First-principles data

Calculations on neutral interstitial S (S(i)) in Mg2In3MnS8 (R-3m) (supercell size: 28 atoms, reference: pure elements) with r²SCAN yield a defect formation energy of 1.23 eV.
With GGA-PBEsol, we obtain for Co substituting for Fe in FeF3 (I41/amd) (1 in 8) (remark: doubtful) a calculated widest gap near the Fermi level of 0.536 eV.
With HSE, we obtain for a (11-20) slab of ZrNbAlC (P-6m2) (7.9 Å thick film) a work function of 3.16 eV.
Calculations on neutral interstitial Ge (Ge(i)) in Ge7SSe5Te (Cm) (42 atoms per supercell) with GGA-PBEsol yield a largest shift of a host atom of 0.708 Å.
With SevenNet-l3i5 (machine-learned potential), we obtain for Zn substituting for Hg in AgCuHgSiSe4 (I-4) (1 in 4) a substitution energy of -0.66 eV.
Calculations on a (11-20) slab of KIrF6 (R-3m) (7.6 Å thick film) with r²SCAN yield a surface energy of 0.10 J/m2.
With r2SCAN+SOC, we obtain for LaCu2Zn4 (I4/mmm) a density of states within about 0.4 eV of the Fermi level of 0.292 states/eV per atom.
With r²SCAN, we obtain for Mg4RhNi (I422) an energy of formation of -0.26 eV/atom.
Calculations on a neutral Ni antisite on the Ru site (Ni(Ru)) (site 2 of 3) in Nb2Ru3Ni3Al4 (P1) (supercell size: 36 atoms, reference: pure elements) with HSE (remark: doubtful: it includes the strain energy of another functional's geometry) yield a defect formation energy of 1.05 eV.
Calculations on barite-type BaCrO4 with HSE yield a calculated band gap of 4.55 eV. In the lab, it shows an optical gap of 2.63 eV (at an unstated temperature).
With r2SCAN+rVV10+SOC, we obtain for a (11-20) slab of Sc4RhInGa2 (R-3m) (9.5 Å thick film) a density of states within about 0.2 eV of the Fermi level of 0.680 states/eV per atom.
With PET-OMAD-S (machine-learned potential), we obtain for Cd substituting for Mo in Mo (Im-3m) (1 in 32) a substitution energy of 1.54 eV.
With N12, we obtain for Li4SnPbI8 (P-1) a mean electron mass of 0.29 m_e.
Calculations on ordered MgHf0.25Zr0.25Ti0.5O3 (R3) with HSE (remark: doubtful: it includes the strain energy of another functional's geometry) yield an energy of mixing from Mg2ZrTiO6 and Mg2HfTiO6 in the R3 structure of 0.540 meV/atom.
With rVV10, we obtain for an ultrathin sheet of Ta2WMoO11 (R3m) (2 monolayers) (remark: doubtful) an electron affinity of 6.26 eV.
Calculations on NaScAs2O7 (C2) with LDA (remark: doubtful: it includes the strain energy of another functional's geometry) yield an energy of formation of -2.10 eV/atom.
Calculations on Au3Ag (I4/mmm) with GGA-PBEsol yield a density of states within about 0.2 eV of the Fermi level of 0.273 states/eV per atom and a mean Fermi velocity of 12.22 10⁵ m/s.
Calculations on a (1 1 0) slab of Ba2Se3 (I4_1md) (6.4 Å thick film) with GGA-PBEsol yield an ionization energy of 4.11 eV.
Calculations on a (1 1 0) slab of AgMnBr3 (C2/m) (11.5 Å thick film) with HSE yield an electron affinity of 3.69 eV.
Calculations on Pd at the Zr position (Pd(Zr)) in rock-salt ZrN (1/16 substitution) with r2SCAN+rVV10 (remark: doubtful) yield a substitution energy of 4.70 eV.
Calculations on a (0 1 0) slab of Y6Rh5Cu (Cmmm) (21.5 Å thick film) with HSE yield a density of states within about 0.2 eV of the Fermi level of 0.442 states/eV per atom.
With GAM, we obtain for ordered ZnAl1.5Ga0.5Se4 (R-3m) a transverse speed of sound in a polycrystal of 2.439 km/s and an elastic Debye temperature of 285.2 K.
With GGA-PBEsol, we obtain for Sn at the vanadium position (Sn(V)) (site 6 of 6) in MgV2O4 (P3m1) (1/12 substitution) a density of states within about 0.4 eV of the Fermi level of 0.563 states/eV per atom, a spin polarisation near the Fermi level of 68.33 %, a net spin moment of the cell of 20.05 μB and a largest spin moment on one atom of 1.490 μB.
With r2SCAN+SOC, we obtain for a neutral Ag-on-Sc antisite (8-fold site) in Sc4Ag2CuAl (R-3m) (32-atom cell) a density of states within about 0.4 eV of the Fermi level of 0.727 states/eV per atom.
Calculations on a (1 0 0) slab of TaRh2Ni (I4/mmm) (5.8 Å thick film) with r²SCAN yield a work function of 4.54 eV.
Calculations on a (11-20) slab of CaPtGa (P-6m2) (10.7 Å thick film) with r2SCAN+SOC (remark: doubtful: it includes the strain energy of another functional's geometry) yield a surface energy of 1.14 J/m2.
Calculations on a neutral interstitial O atom (O(i)) in PtPd14Cu (Amm2) (supercell size: 48 atoms, reference: pure elements) with MACE-MPA-0 (machine-learned potential) yield a defect formation energy of 1.12 eV.
Calculations on Ba3Ta2CrO9 (P-3m1) with OFR2 yield a density of states within about 0.4 eV of the Fermi level of 0.144 states/eV per atom, a spin polarisation near the Fermi level of -70.84 % and a largest spin moment on one atom of 2.366 μB.
With r2SCAN+rVV10, we obtain for Cu at the Ag position (Cu(Ag)) in Hf4CoAg (P4/mmm) (1/4 substitution) a density of states within about 0.4 eV of the Fermi level of 0.630 states/eV per atom, a spin polarisation near the Fermi level of -3.22 %, a net spin moment of the cell of 4.166 μB and a largest spin moment on one atom of 1.384 μB.
Calculations on PtCu4Ni2 (P-1) with LDA (remark: doubtful: it includes the strain energy of another functional's geometry) yield an energy of formation of -0.03 eV/atom.
With LDA, we obtain for a neutral missing S atom (v(S)) in ordered HgS0.5Se0.5 (I-42d) (supercell size: 32 atoms, reference: pure elements) (remark: doubtful: it includes the strain energy of another functional's geometry) a defect formation energy of 2.69 eV.
With HISS, we obtain for Y8InSe4 (I4/m) a calculated band gap of 0.00 eV.